Calculated properties

Ga2As2STe5 in R3m by LDA -> density of states within about 0.2 eV of the Fermi level 0.281 states/eV per atom
tetragonal SrAuGe₃ in No. 107 by HISS -> density of states within about 0.2 eV of the Fermi level 0.173 states/eV per atom
hexagonal ScHfSnN in No. 186 by r²SCAN -> density of states within about 0.2 eV of the Fermi level 0.373 states/eV per atom
tetragonal HfGeN₂O in No. 107, keeping the HfZrN₂O lattice by LAK -> density of states within about 0.2 eV of the Fermi level 0.045 states/eV per atom
SrAuCuSi2 in I-4m2, -1.6% uniaxial strain along [001] by HSE06 -> density of states within about 0.2 eV of the Fermi level 0.268 states/eV per atom, energy relative to the unstrained cell 1.709 meV/atom, uniaxial stress, positive in tension -1.999 GPa
L21 MnRu₂Sn by LDA (remark: not the ground state) -> density of states within about 0.2 eV of the Fermi level 0.727 states/eV per atom, mean Fermi velocity 2.739 10⁵ m/s, spin polarisation near the Fermi level 91.34 %, largest spin moment on one atom 2.893 μB; vs measured: ordered moment 3.4 μB (for Mn, 15 K, neutron powder diffraction)
tetragonal NbPd₂Zn₃ in No. 99 by PBEsol -> density of states within about 0.2 eV of the Fermi level 0.485 states/eV per atom, shear modulus (Hill average) 57.98 GPa, Young's modulus (Hill average) 153.9 GPa, elastic constant C11 220.5 GPa, elastic constant C12 116.9 GPa, elastic constant C13 126.8 GPa
rhombohedral Ta₂BeCo₃ in No. 166 by LDA -> density of states within about 0.2 eV of the Fermi level 0.960 states/eV per atom